Within PBEsol, Nb3V2Ru3 (space group Amm2) is found to have a V/N of 15 Å^3/atom.
Mg8In3 (space group C2/m) was studied in PBEsol, where its V/N equals 22 Å^3/atom.
Within MACE-MPA-0+D3(BJ) (machine-learned potential), GaAl4As4Sb (space group Cm, no. 8) is found to have a V/N of 24 Å^3/atom.
Within r2SCAN, YbPd2Pt (space group P4/mmm, no. 123) (remark: doubtful) is found to have a V/N of 17 Å^3/atom.
In3Ga2AlN3As3 (space group Cm, no. 8) was studied in BEEF-vdW, where its V/N equals 20 Å^3/atom.
Within r2SCAN+D3(BJ), HfSHBr (space group R3m) is found to have a V/N of 18 Å^3/atom.
HfTa2C2 (space group Immm, no. 71) was studied in r2SCAN, where its V/N equals 14 Å^3/atom.
Within PBEsol, CdSn5TeS5 (space group Cm, no. 8) is found to have a V/N of 25 Å^3/atom.
Within r2SCAN, In3Ga2As2Sb3 (space group I-4m2, no. 119) is found to have a V/N of 30 Å^3/atom.
Within r2SCAN, CsCaMnCl6 (space group C2, no. 5) is found to have a V/N of 33 Å^3/atom.
Ir2PtNiAl4 (space group P4mm, no. 99) was studied in PBEsol, where its V/N equals 13 Å^3/atom.
ZrRu (space group Cmcm, no. 63) was studied in PBEsol, where its V/N equals 17 Å^3/atom. As measured, ZrRu (Pm-3m) has a volume of 17.21 Å³/atom (diffraction).